Compound; Symmetry; Case; expt.; Functional; Remark; Result
ordered SnS1.25Se0.75; R3m; -1.5% axial strain in the [1-100] direction; -; LDA; doubtful: the gap is so narrow that the bands may be inverted; electron effective mass 0.31 electron masses
ordered Sn0.5Ge0.5; P63mc; -; -; PBE; -; volume 29.8 Å³ per atom
Pr2Ta2O9; C2/m; -; -; PBEsol; -; formation energy -3.06 eV per atom
YSc2N3; C2/m; -; -; PET-OMat-S (machine-learned potential); -; lowest optical phonon at the zone centre (negative if imaginary) 136.7 cm⁻¹
MoReS4; P-6m2; -; -; PBE; -; magnetic moment 0.11 μB per atom
ordered Sn0.5Ge0.5Te; P4mm; -; -; r2SCAN+rVV10; -; "density 6.072 g/cm³; mean distance to the nearest neighbour 2.936 Å; lattice constant a 5.317 Å; lattice constant c 4.319 Å; mean distance from the Te site to its 4 nearest neighbours 2.976 Å"
VWC2; P-6m2; -; -; PBEsol; -; "density of states at the Fermi level 0.512 states/eV per atom; mean Fermi velocity 4.908 10⁵ m/s"
CsVMo2O8; P-3m1; -; -; PBEsol; -; largest spin moment on one atom 1.530 μB
1T-Se2Sn; -; -; volume = 25.64 Å³/atom (diffraction); rev-vdW-DF2; -; volume 26.3 Å³ per atom
SSeSn; Cc; -; -; MACE-MPA-0 (machine-learned potential); -; volume 31.3 Å³ per atom
O5TaV; Pm; -; -; PBE; -; "lattice constant a 3.838 Å; lattice constant b 3.679 Å; lattice constant c 6.521 Å; density 5.728 g/cm³; mean distance to the nearest neighbour 1.830 Å; β of the conventional cell 100.9 °"
B1 NSc; -; -; density = 4.21 g/cm³ (B1), a = 4.505 Å (NaCl type); PBE; -; "density 4.267 g/cm³; mean distance to the nearest neighbour 2.255 Å; lattice constant a 4.511 Å; mean distance from the Sc site to its 6 nearest neighbours 2.255 Å"